Nb4AsP3 [C2], -2% uniaxial strain along [010]
functional: MACE-MPA-0 (machine-learned potential)
volume: 15.9 Å3/atom

TaZr₂HfS₈ [#10]
functional: optB88-vdW
volume: 21.8 Å3/atom

Ni₃Pd [#65]
functional: DFT-PBE
volume: 12.1 Å3/atom

Cu₃Co₄ [#156]
functional: DFT-PBEsol
volume: 10.8 Å3/atom

ordered MoS₀.₂₅Se₀.₂₅Te₁.₅ [#156], (0001)-plane biaxial strain: +0.8%
functional: DFT (LDA)
volume: 22.4 Å3/atom

MnSiN₂ [#33], (010)-plane biaxial strain: -0.5%
functional: PET-OMat-S (machine-learned potential)
volume: 11.1 Å3/atom
expt.: unstrained MnSiN2 (Pna21): volume 10.89 Å³/atom (diffraction)

LiOsO3 [R-3c]
functional: r²SCAN+D3(BJ)
volume: 9.7 Å3/atom

ordered Hf₀.₅Zr₀.₅Se₂ [#115]
functional: DFT-PBE
volume: 24.1 Å3/atom